First-principles data

r²SCAN predicts that BaSr4O5 in C2/m has a volume of 18 Å3/atom.
r2SCAN+rVV10 predicts that Y3BiTe2 in P-3m1 has a formation energy from the elements of -1.4 eV atom⁻¹.
r²SCAN predicts that interstitial Li in CrP2 in C2/m has an interstitial lithium binding energy of -1.58 eV, an insertion voltage for a single Li atom of -1.58 V, a volume change on inserting one Li atom of 9.5 Å^3 and a net cell magnetic moment change ΔM for one added Li atom of 0.00 Bohr magnetons.
r²SCAN gives a (001)-oriented surface of Hf2S3 in C2/m a surface energy σ of 0.7 J m⁻².
r²SCAN gives PdAu2Ga3 in Pmc21 a density of 11.71 g cm⁻³, a signed distance to the hull of all other phases (positive above) of 30 meV/atom, a cohesive energy of 3.56 eV atom⁻¹ and a total DOS at the Fermi energy of 0.21 per eV per atom.
the study of a defect (r2SCAN, against HSE06's band edges) predicts that Li in an interstitial position in Sr9Sn3O2 in P-3m1 has a ΔHf of the defect at EF = E_VBM + Eg/2 in its most favorable growth limit of 1.07 eV and an interstitial formation energy at mid-gap (elemental reference) of 1.06 eV.
r²SCAN predicts that Ta3MoCo2 in Fmm2 has a G-modulus of 94 GPa and a modulus of elasticity of 250 GPa.
r2SCANh gives Cd8Sn4Ge4BiP15 in P1 a volume of 24 Å3/atom.
HSE predicts that Ca3Al2O6 (tricalcium aluminate) in R3 has a volume of 14 Å3/atom. When Ca3Al2O6 (Pm-3m) is measured, the volume is 13.43 Å³/atom (diffraction).
r²SCAN gives the (100) surface of Mg2CrRh5B2 in P4/mbm a r²SCAN adsorption energy of O of -1.37 eV, a *CO adsorption energy ΔE from r2SCAN of -2.30 eV and a r²SCAN adsorption energy difference ΔE_O − ΔE_CO of 0.933 eV.
r²SCAN gives a (31-1)-oriented surface of Ni3Cu4Zn in C2/m (remark: on (31−1), next to Ni) a r2SCAN H2* dissociation barrier of 0.01 eV and a TS energy for H2 bond scission calculated with the r2SCAN meta-GGA of -0.46 eV.
r²SCAN gives HfTiO4 in P-1 a CBM effective mass of 6.68 m0.
r2SCAN+rVV10 gives zinc-blende magnesium selenide a volume of 26 Å3/atom.
r2SCAN+rVV10 gives a (0001)-oriented surface of Sn2P2S6 (tin hypothiodiphosphate) in R-3 a semilocal electron affinity χ = E_vac − EC of 4.09 eV and a VBM depth below vacuum (semi-local functional) of 5.71 eV.
r2SCAN+rVV10 predicts that 3R-niobium diselenide has an energy cost of exfoliation per unit area (ΔE_exf) of 22.3 meV Å⁻² and an E_exf (no vdW term) of 4.75 meV Å⁻².
RPA, on RPBE's structures gives the (111) surface of L12 TaRh3 in Pm-3m (sites: 1) a ΔE_ads of H2O at the RPA level of -0.72 eV, a ΔE_ads of NH3 at the RPA level of -1.04 eV and a RPA adsorption energy difference (H2O minus NH3) of 0.31 eV.
HSE gives Sb8Te9 in R-3m a theoretical minimum direct band gap of 0.07 eV and a theoretical band-gap energy (incl. SOC) of 0.00 eV.
r²SCAN gives Lu3SiC in Cmcm a compression modulus of 94 GPa.
r²SCAN gives a neutral Mg vacancy in Mg2CdSe3 in Cc (Mg-rich) a formation energy E_f of 5.5 eV.
r²SCAN predicts that a (100)-oriented surface of ThNi2P2 in P4/nmm (no spin) has a WF of 4.0 eV.
r2SCAN+rVV10 predicts that YCoAl2 in Cmcm has a compression modulus of 97 GPa.
r²SCAN gives orthorhombic calcium hafnate in Pnma (no spin) a theoretical bandgap energy of 5.0 eV.
G₀W₀@r2SCAN, before the exciton predicts that GeAsSe in Pnna has a theoretical QP gap Eg (G₀W₀, no e–h interaction) of 2.54 eV.
the study of adsorption in HSE06+D4 (starting from r2SCAN's structures) gives a (110)-oriented surface of AgZnGaTe3 in C2221 a HSE06+D4 adsorption energy of sulfur of 0.46 eV.